DFT results

r2SCAN+rVV10 run on Li3ScO3 in R-3 finished: calculated energy gap = 5.23 eV
r2SCAN+rVV10 run on Zn₂SnSiAs₄ in I4̄, tetragonal finished: shear modulus = 41 GPa, Young's modulus = 103 GPa
DFT-HSE06 run on GeSi₇ in Pmn2₁, orthorhombic finished: volume per atom = 20.4 A^3/atom
DFT-r2SCAN run on ZnSc₃Ga₃O₁₀ in P2/m, monoclinic finished: ρ_calc = 5.01 g/cc, decomposition energy ΔE_d (compound minus competing phases) = 30 meV atom⁻¹, cohesion energy = 5.78 eV per atom
DFT-r2SCAN run on Mo₃Ge₂Si₄ in Fmmm, orthorhombic finished: net magnetic moment μ = 0.00 μ_B/atom
HSE06+D3 run on KBeAs in P4/nmm finished: calculated energy gap = 1.65 eV
r2SCAN+rVV10 run on K₂Pt₃Sb₃ in P6₃/mcm, hexagonal (remark: the magnetic order is undecided) finished: highest magnetic moment on any atom = 0.24 μB, saturation magnetization = 0.09 T, absolute spin polarisation at the Fermi level = 52 %, magnetic energy difference ΔE = E_other − E_FM (lowest-energy other order) = 0.0 meV per magnetic atom
DFT-HSE06 run on HgSO₄ in Pmn2₁, orthorhombic finished: calculated minimum direct energy gap = 3.71 eV, calculated band gap including spin-orbit coupling = 3.18 eV, ρ_calc = 6.24 g/cc, decomposition energy ΔE_d (compound minus competing phases) = -45 meV atom⁻¹ [experiment: band gap = 4.13 eV (298 K, UV-Vis-NIR transmittance), density = 6.47 g/cm³]